- Mg2ZrCu (P4/nmm), (001) surface: DFT-r2SCAN surface energy σ 0.85 J/m2
- stannite-type GaZn2CuSe4(102): the study of adsorption in HSE06 (starting from r2SCAN's structures) (remark: at this coverage) energy of hydrogen adsorption with the Heyd–Scuseria–Ernzerhof (HSE06) functional 0.72 eV
- WTi3 (P4/mmm): DFT-r2SCAN average surface energy γ_avg of the Wulff particle 2.00 J/m2, fraction of the Wulff shape covered by the predominant {hkl} family 27 %, Wulff shape flatness 1.21, Wulff shape elongation 1, sphericity (Wulff construction) 0.93, energy of formation of a 5 nm nanocrystal 0.352 eV atom⁻¹
- ZrSc4N5 (I4/m), neutral N vacancy: DFT-r2SCAN vacancy-induced Δμ_tot 0.00 μ_B
- NbMgBr6 (P-31c): r2SCAN+rVV10 formation energy from the elements -1.26 eV atom⁻¹
- Mo4W4V3(110) (C2/m): DFT-r2SCAN surface energy σ 3.36 J/m2
- Ag2GeTe2Se (Cmc21): r2SCAN+rVV10 D_calc 5.98 g/cm3, E_compound − E_competing phases 44 meV atom⁻¹, cohesive energy 3.10 eV atom⁻¹
- GaRhSc2(110) (Fm-3m): r2SCAN+rVV10 electron work function 3.77 eV
- trigonal Ti2C (R-3m): DFT-r2SCAN D_calc 4.52 g/cm3, E_compound − E_competing phases 20 meV atom⁻¹, cohesive energy 6.38 eV atom⁻¹, electronic DOS g(E_F) 0.67 per eV per atom
- monoclinic Al2Lu4O9: an estimate of Ce³⁺'s light (r2SCAN+U ΔSCF and a learned potential's force constants, scaled to measurement) estimated E_em (Ce³⁺, 5d→4f) 2.94 eV
- AlCd2AgTe4 (I-42m), Na incorporated on the Cd sublattice: derived from HSE06 and from a hydrogen-like model (on r2SCAN+rVV10's band mass) energy distance of the dopant acceptor level from the valence or conduction band edge, whichever is closer 0.06 eV
- Ti5Si4 (Pnma), dilute Cu solute: DFT-r2SCAN E_sol(Cu) 0.72 eV, solution enthalpy ΔH_sol of Cu at the solid solubility limit 0.84 eV, Cu-induced volume change per dopant atom -5.0 Å3, solution enthalpy difference (at saturation minus from the element) 0.12 eV
- NiCu2O3(021) (Pmmn), slab: large: the study of adsorption in HSE06+D4 (starting from r2SCAN's structures) H adsorption energy (HSE06+D4) -1.208 eV
- SnGa2CdAs4 (I-42m): HSE06+D3 total magnetic moment per atom 0.00 μB per atom
- GaPt3Ca3 (Cmcm): revTPSS D_calc 8.49 g/cm3, electronic DOS g(E_F) 0.40 per eV per atom
- InGe26Te27 (Fm-3m), no spin: HSEsol D_calc 6.45 g/cm3
- Pd5Gd (Cmmm): DFT-r2SCAN (remark: the magnetic order is undecided) highest magnetic moment on any atom 7.01 μ_B, saturation magnetisation μ_0M_s 0.82 T, spin polarization ratio at the Fermi energy (absolute value) 9 %, magnetic energy difference ΔE = E_other − E_FM (lowest-energy other order) 0.0 meV per magnetic atom
- Li6CdBi5 (P2/m): r2SCAN+rVV10 D_calc 7.32 g/cm3, E_compound − E_competing phases 40 meV atom⁻¹, cohesive energy 2.37 eV atom⁻¹, electronic DOS g(E_F) 0.23 per eV per atom
- monoclinic HfO2 (P21/c): r2SCAN+rVV10 total magnetic moment per atom 0.00 μB per atom
- GaNbTi2(221) (Cmcm): DFT-r2SCAN surface energy σ 2.08 J/m2
- I3Br (P-1): the study of doping limits (r2SCAN+rVV10, against HSE06's band edges) p-type doping limit above the VBM -0.26 eV
- SnTi3N2 (P63/mmc): DFT-r2SCAN volume per atom 12.6 Å³/atom
- W2Li2O7 (P-1): DFT-r2SCAN total magnetic moment per atom 0.00 μB per atom
- CuNb (Cmcm): r2SCAN+rVV10 calculated band gap 0.00 eV
- wurtz-stannite CdAg2SiS4, Cu incorporated on the Ag sublattice: the study of a defect (r2SCAN, against HSE06's band edges, with one trapped carrier's self-interaction removed) defect formation energy (DFE) with E_F at the center of the band gap, under defect-favoring growth conditions 0.16 eV
- ordered Hf0.5Zr0.5 (P4/mmm): r2SCAN+rVV10 total magnetic moment per atom 0.00 μB per atom
- Fe3Ge(111) (Pm-3m): BEEF-vdW, on RPBE's structures energy of adsorption E_ad of hydrogen at the BEEF-vdW level -0.62 eV, energy of adsorption E_ad of oxygen at the BEEF-vdW level -0.37 eV, hydrogen adsorption energy minus oxygen adsorption energy with the BEEF-vdW functional -0.25 eV
- monazite PrPO4: r2SCAN+rVV10 volume per atom 12.3 Å³/atom; vs measured: volume = 12.30 Å³/atom (diffraction)
- Cu3CaO4 (Pm-3n): r2SCAN+U compression modulus 166 GPa
- V2Ni2O7 (P21/c): r2SCAN+U (remark: the magnetic order is undecided) highest magnetic moment on any atom 1.69 μ_B, saturation magnetisation μ_0M_s 0.00 T, magnetic energy difference ΔE = E_other − E_FM (lowest-energy other order) -3 meV per magnetic atom
- face-centered cubic Th(331): DFT-r2SCAN surface energy σ 1.27 J/m2
- Zr4HfO (C2/c): r2SCAN+rVV10 formation energy from the elements -1.02 eV atom⁻¹